According to PBEsol, PbSrZr<sub>2</sub>O<sub>6</sub> in Amm2, orthorhombic (remark: doubtful) has an electron effective mass m* of 0.92 mₑ. According to HSE06@PBE, a two-dimensional crystal of HfZr<sub>2</sub>S<sub>6</sub> has an EA of 4.8 eV. At the CHGNet 0.3.0+D3(BJ) (machine-learned potential) level, KNbO3 in P4mm (+0.8% uniaxial strain along [100]) shows an E<sub>strained</sub> − E<sub>unstrained</sub> of 0.612 meV per atom and a tension-positive uniaxial stress of 1.858 GPa. At the PBE+U level, Li<sub>5</sub>Cr<sub>4</sub>FeO<sub>10</sub> in R-3m, rhombohedral shows a formation enthalpy of -2.3 eV per atom. At the MACE-MPA-0 (machine-learned potential) level, corundum-type In<sub>2</sub>S<sub>3</sub> ((0001) biaxial strain, ε = +1.6%) shows an E<sub>strained</sub> − E<sub>unstrained</sub> of 4.932 meV per atom and a direction-averaged in-plane stress σ<sub>ip</sub> (positive for tension) of 2.134 GPa. According to BLYP, a two-dimensional crystal of VOBr has a work function φ of 4.9 eV. At the PBEsol level, Ti<sub>2</sub>VCu<sub>3</sub> in P3m1, trigonal (under 15 GPa) shows a computed band gap E<sub>g</sub> of 0.0 eV. At the GW (G₀W₀@PBE) level, anatase-type ZrO<sub>2</sub> in I4<sub>1</sub>/amd, tetragonal shows a computed direct band gap of 5.916 eV. In experiments on ZrO2 (monoclinic, P21/c), the smallest direct gap is 5.3 eV (electron energy loss spectroscopy). According to LDA, YFe3 in R-3m (+1.5% uniaxial strain along [0001]) (remark: doubtful: the result may owe much to the strain of another method's geometry) has a max. atomic spin moment m<sub>s</sub> of 2.228 Bohr magnetons. When unstrained YFe3 (R-3m) is measured, the ordered moment is 1.77 μB (polycrystal, for Fe, 2 K, mean over Fe sites). At the PBEsol level, ordered AlP<sub>0.5</sub>As<sub>0.5</sub> in R3m, rhombohedral ((0001) biaxial strain, ε = +3%) shows an E<sub>strained</sub> − E<sub>unstrained</sub> of 19.71 meV per atom and a direction-averaged in-plane stress σ<sub>ip</sub> (positive for tension) of 4.706 GPa. At the r2SCAN level, Au<sub>2</sub>AgSn in Amm2, orthorhombic shows a cell volume per atom of 19 Å³/atom. According to rev-vdW-DF2, Al<sub>2</sub>BP<sub>3</sub> in P3m1, trigonal (using the Ga<sub>2</sub>BP<sub>3</sub> cell parameters) has an electron effective mass m* of 0.35 mₑ. At the GW (G₀W₀@PBE) level, AgCl in P63mc shows a computed band gap E<sub>g</sub> of 2.5 eV. When AgCl (Fm-3m) is measured, the band gap is 3.0 eV. According to SevenNet-l3i5+D3(BJ) (machine-learned potential), langasite-type Sr<sub>3</sub>Al<sub>3</sub>Si<sub>2</sub>TaO<sub>14</sub> has a bulk modulus B<sub>0</sub> of 104 GPa. At the PBEsol level, Cs2Pb2Cl3Br3 in P-4m2 (+2% biaxial strain in the (001) plane) shows an a of 5.863 angstrom, a unit cell dimension c of 11.43 angstrom, a ρ of 4.335 g/cm3, a mean distance to the closest neighbouring atom of 3.115 angstrom, a shortest bond length from Cs to its first coordination sphere of 4.016 angstrom and a longest center-to-vertex distance in the Cs coordination polyhedron of 4.174 angstrom. According to PBEsol, ordered Ge<sub>0.75</sub>Si<sub>0.25</sub> in P2<sub>1</sub>/m, monoclinic has a formation enthalpy of 0.0 eV per atom. According to PBE0, Al<sub>3</sub>P<sub>2</sub>As in Imm2, orthorhombic has a computed band gap E<sub>g</sub> of 2.9 eV. At the GFN1-xTB (tight binding) level, 21R-SiC (ε_[1-100] = +1.5%, uniaxial) shows an electron effective mass m* of 0.57 mₑ. In experiments on unstrained SiC (α, wurtzite, P63mc), the electron mass is 0.6 m_e. At the HSE06 level, a sheet of SnS2 shows an EA of 5.1 eV. At the PBE level, TaMoN2 in P-6m2 shows a mean density of states in a window of roughly ±0.2 eV centred on E<sub>F</sub> of 0.469 states/eV per atom and a mean Fermi velocity ⟨v<sub>F</sub>⟩ of 4.646 10⁵ m/s. At the MACE-MPA-0 (machine-learned potential) level, NbWMo<sub>3</sub> in Fmm2, orthorhombic (+2% equibiaxial strain in (001), other strain components zero) shows an E<sub>strained</sub> − E<sub>unstrained</sub> of 24.92 meV per atom and a direction-averaged in-plane stress σ<sub>ip</sub> (positive for tension) of 11.54 GPa. According to PBE, SbAs in Pm-3m, cubic has a cell volume per atom of 23 Å³/atom. Experimentally, SbAs (R-3m) has a volume of 25.35 Å³/atom (diffraction). According to HSE06@PBE, HfCl4 in P2/c has a computed direct band gap of 5.490 eV. At the LDA level, GeSi5C6 in P3m1 (on the lattice of PbSi5C6) shows an electron effective mass m* of 0.46 mₑ. At the r2SCAN level, WRe in Cmmm, orthorhombic ((100) biaxial strain, ε = -1%) shows a softest optical mode frequency at q = 0 (negative if unstable) of 101.8 cm^-1. At the LDA level, LaYO<sub>3</sub> in P3m1, trigonal shows a bulk modulus B<sub>0</sub> of 145 GPa. At the WC level, BaSrF<sub>2</sub>I<sub>2</sub> in R-3m, rhombohedral (remark: doubtful: it includes the strain energy of another functional's geometry) shows a formation enthalpy of -2.7 eV per atom. According to r2SCAN, Ba2BiTaO6 in P4/mmm has a mean density of states in a window of roughly ±0.2 eV centred on E<sub>F</sub> of 0.088 states/eV per atom. According to Stillinger-Weber (force field), Cd<sub>3</sub>ZnS<sub>3</sub>Se in Pm, monoclinic (ε_[010] = +2.25%, uniaxial) has a cell volume per atom of 25 Å³/atom. According to PW91, Cd<sub>5</sub>ZnSSe<sub>5</sub> in Pm, monoclinic (remark: doubtful: it includes the strain energy of another functional's geometry) has a formation enthalpy of -0.6 eV per atom. At the PET-OMat-S (machine-learned potential) level, Sn in P6<sub>3</sub>/mmc, hexagonal shows a cell volume per atom of 37 Å³/atom. When Sn (I41/amd) is measured, the volume is 27.05 Å³/atom (diffraction). At the rSCAN level, MgCd<sub>2</sub>Zn<sub>2</sub>Te<sub>5</sub> in Imm2, orthorhombic shows a computed band gap E<sub>g</sub> of 1.6 eV.